Simulation summary

wurtzite CdTe [P63mc], +4.5% shear strain between [11-20] and [1-100] | r2SCAN | theoretical bandgap: 1.12 eV; vs experimental value: CdTe (P63mc): band gap 1.47 eV (film, UV-Vis absorption)
CdHg3ZnS5 [R3m, #160] | PET-OMat-S (machine-learned potential) | mean atomic volume: 25.4 Å^3/atom
IrAsTe [Pmn21, #31] | r2SCAN-L (remark: doubtful: the gap is so narrow that the bands may be crossed or inverted) | theoretical bandgap: 0.08 eV
GeSi3 [P3m1, #156], +1.2% biaxial strain in the (0001) plane | WC | E_strain: 3.873 meV per atom | average of the two in-plane principal stresses (tension taken as positive): 2.472 GPa
MgCd2STe2 [I-4m2, #119] | PBEsol (remark: without LO-TO splitting) | ω_max(Γ): 285 cm-1
MgAg2GeSe4 [I-4] | r2SCAN+D3(BJ)-ATM | ΔE_f: -0.54 eV atom⁻¹
Sc3NiCu2 [P4/mmm, #123], on the lattice of Sc3NiZn2 | HSE06 | theoretical bandgap: 0.00 eV
Cs4K2Rb2SeS3 [Fmm2, #42] | PBEsol | VRH shear modulus G: 5.81 GPa | modulus of elasticity (Hill average): 15.57 GPa | ω_max(Γ) of the simulation cell: 167.1 cm-1 | excess enthalpy over a mechanical mixture of P-4m2 Cs2KRbS2 and P-4m2 Cs2KRbSe2: 1.679 meV per atom | Poisson's ratio (Hill): 0.341 | aggregate compressional wave velocity V_P: 2.713 km s⁻¹
Ag3Y6Al2In [Immm, #71] | HSE06 | mean atomic volume: 24.7 Å^3/atom
TiWAl [Cmcm] | PET-OMat-S (machine-learned potential) | mean atomic volume: 15.8 Å^3/atom
Sc4Se3STe2 [C2, #5] | r2SCAN | mean atomic volume: 26.6 Å^3/atom
SiGe [I212121, #24] | r2SCAN | theoretical bandgap: 0.64 eV; vs experimental value: Si0.5Ge0.5 (alloy, amorphous): optical gap 1.45 eV (film, hydrogenated a-Si,Ge:H, about 50 at.% Ge, glow discharge, Tauc plot)
Hf3Ru2Au [P4/mmm, #123] | WC | DOS within ~0.2 eV of E_F: 0.518 states/eV per atom
La4N2S3 [C2/c, #15], -1.5% uniaxial strain along [010] | r2SCAN (remark: without LO-TO splitting) | ω_max(Γ): 542 cm-1
Hf2Au3 [P4/nmm, #129], on the lattice of Ti2Au3 | r2SCAN | average nearest-neighbour interatomic distance: 2.779 angstrom | mean distance d_avg of the 10 nearest atoms from the Hf site: 2.858 angstrom
SrNbO2 [R-3m, #166] | rMGGAC | theoretical bandgap: 0.00 eV
Na3SbS4 [P-43m, #215] | LAK | effective mass of electrons: 0.40 m₀
Ti6AgIn [Pm-3] | HSE06 | bulk modulus B_0: 125 GPa
NaLa2RuO6 [C2/m, #12] | HSE06 (remark: not the ground state) | ΔE_f: -2.45 eV atom⁻¹
AuZnGe [F-43m, #216] | r2SCAN+SOC | theoretical bandgap: 0.00 eV
In4Ga2P3As3 [P3m1, #156], at 3 GPa | PET-OMat-S (machine-learned potential) | mean atomic volume: 24.9 Å^3/atom
Na4BaAs2 [R-3m] | PET-OMat-S+D3(BJ) (machine-learned potential) | VRH shear modulus G: 19.38 GPa | modulus of elasticity (Hill average): 47.58 GPa | elastic stiffness constant C11: 64.30 GPa | elastic stiffness constant C12: 18.45 GPa | elastic stiffness constant C13: 13.30 GPa | elastic stiffness constant C33: 47.30 GPa
Al5AsSb4 [Imm2, #44] | PBEsol | aggregate compressional wave velocity V_P: 4.836 km s⁻¹ | shear sound speed (polycrystalline): 2.712 km s⁻¹ | Debye temperature from elastic constants: 296.6 K
ZrTe2S6 [C2/m, #12] | HSE06+D3(BJ) | theoretical bandgap: 1.31 eV